Calculated properties

| compound | symmetry | functional | incompressibility [GPa] | experiment |
|---|---|---|---|---|
| O2Sb | Fm-3m | PET-MAD-S 1.6 (machine-learned potential) | 198 | O2Sb (C2/c): bulk modulus 105 GPa (powder, 296 K, synchrotron XRD in a diamond anvil cell) |
| Nb3Mo5 | C2/m | PET-MAD-S 1.6 (machine-learned potential) | 155 | - |
| ordered Mg0.5Zn0.5Se | P3m1 | PET-OMat-S (machine-learned potential) | 49 | - |
| CoMn2Ni4Pt | Pmm2 | PET-OMat-S (machine-learned potential) | 163 | - |